Simulation summary

When LaGaO (Cmcm) is calculated with r²SCAN, the volume is 21.5 Å^3/atom.

We ran r2SCANh on rhombohedral ordered GeSe₀.₅S₀.₅ (R3m, no. 160) and found that its volume is 27.5 Å^3/atom.

We ran rev-vdW-DF2 on orthorhombic Li₃GaGe₂ (Cmcm, no. 63) and found that its volume is 16.7 Å^3/atom.

We ran r²SCAN on orthorhombic GeOS (I2₁2₁2₁, no. 24) and found that its volume is 20.1 Å^3/atom.

When orthorhombic BiMnSnO₅ (Pbam, no. 55) is calculated with r2SCAN+U, the volume is 12.9 Å^3/atom.

We ran r2SCAN+rVV10 on CdZnSe2 (I-42d) and found that its volume is 25.2 Å^3/atom.

We ran GGA-PBEsol on Y2BC2 (I4/mmm) and found that its volume is 14.0 Å^3/atom.

When ScTeS (C2/m) is calculated with r²SCAN, the volume is 27.5 Å^3/atom.

When monoclinic Zr₂TiO₆ (P2₁/c, no. 14) is calculated with r²SCAN, the volume is 11.3 Å^3/atom.

When GaGe4As (P3m1) is calculated with r2SCAN+rVV10, the volume is 22.6 Å^3/atom.

We ran GGA-PBEsol on orthorhombic LiCuSi (Pnma, no. 62) and found that its volume is 13.8 Å^3/atom.

When orthorhombic LuPd₂Ag₂ (Cmmm, no. 65) is calculated with r²SCAN, the volume is 17.3 Å^3/atom.

Measurements on ZnSnF6 (R-3) find a volume of 13.55 Å³/atom (diffraction). When cubic ZnSnF₆ (Fm3̄m, no. 225) is calculated with r²SCAN, the volume is 15.7 Å^3/atom.

We ran r2SCAN+rVV10 on cubic MgNbRuIn (F4̄3m, no. 216) and found that its volume is 16.7 Å^3/atom.

When hexagonal Sc₅Ge₃ (P6₃/mcm, no. 193) is calculated with r²SCAN, the volume is 20.1 Å^3/atom.

We ran HSE on tetragonal ThZnSiO (P4/nmm, no. 129) and found that its volume is 17.0 Å^3/atom.

When triclinic Cu₆InB₆Se₆ (P1̄, no. 2) is calculated with r²SCAN, the volume is 16.0 Å^3/atom.

When cubic V₂W (Fd3̄m, no. 227) is calculated with r²SCAN, the volume is 14.1 Å^3/atom.

When orthorhombic SnNb₃O₈ (Pmmm, no. 47) is calculated with r²SCAN, the volume is 11.9 Å^3/atom.

We ran r²SCAN on tetragonal NaN₃ (I4/mcm, no. 140) and found that its volume is 12.4 Å^3/atom.

We ran r²SCAN on Li3BaYMg2Sb4 (P3m1) and found that its volume is 26.6 Å^3/atom.

In the lab, Na2Au (I4/mcm) shows a volume of 25.31 Å³/atom (diffraction). We ran r²SCAN on cubic Na₂Au (Fm3̄m, no. 225) and found that its volume is 27.7 Å^3/atom.

When monoclinic Sc₃ZrCoRh₃SbTe₃ (Cm, no. 8) is calculated with r2SCAN+rVV10, the volume is 19.9 Å^3/atom.

We ran r2SCAN+rVV10 on trigonal Al₇Sn₂GeSiSb₇ (P3m1, no. 156) and found that its volume is 28.9 Å^3/atom.